Q: What does DFT-PBEsol give for D023 MnPd3 [I4/mmm] (+2% biaxial strain in the (100) plane)?
A: The net spin moment is 1.14 μB per atom.

Q: What does HSE03 give for L10 CoPt [P4/mmm, no. 123] (-0.75% biaxial strain in the (001) plane) (remark: doubtful: the run may have ended in a false, metastable or unconverged electronic or spin state)?
A: The net spin moment is 1.29 μB per atom.
In the lab, unstrained CoPt (P4/mmm) shows a net moment of 1.2 μB/atom.

Task: estimate the DFT-PBEsol result for orthorhombic TaMnIrNi [Pmmm, no. 47].
Answer: net spin moment 0.44 μB per atom

Task: estimate the PBEsol+SOC result for tetragonal Fe$_{7}$Pt$_{2}$Ni$_{5}$ [P4/mmm, no. 123].
Answer: net spin moment 1.60 μB per atom